First-principles data

Calculations on AuV2 (C2/m) (-0.5% isotropic strain within the (100) plane) with DFT (PBEsol) yield a volume per atom of 14.2 Å³/atom.
With WC, we obtain for L12 AgCu3 a volume per atom of 12.8 Å³/atom.
With DFT (PBEsol), we obtain for Hg2Mg2SSe3 (R3m) (+1.5% [1-100] uniaxial strain) a volume per atom of 26.7 Å³/atom.
With r2SCAN meta-GGA, we obtain for CaGa6Pt (P4/mmm) (+1% isotropic strain within the (001) plane) a volume per atom of 19.0 Å³/atom.
Calculations on As3Cd3Pb2Sb3Sn (Cm) with r2SCAN meta-GGA yield a volume per atom of 32.5 Å³/atom.
With N12, we obtain for CoLa3Mg3Pd2 (P-62m) a volume per atom of 22.9 Å³/atom.
When C2N2Se (Pbca) at ambient pressure is measured, the volume is 18.94 Å³/atom (200 K, diffraction). With r²SCAN+D3(BJ), we obtain for C2N2Se (Cmce) (2 GPa) a volume per atom of 17.8 Å³/atom.
With HSEsol, we obtain for Ag2Au2Pt (Cm) a volume per atom of 16.4 Å³/atom.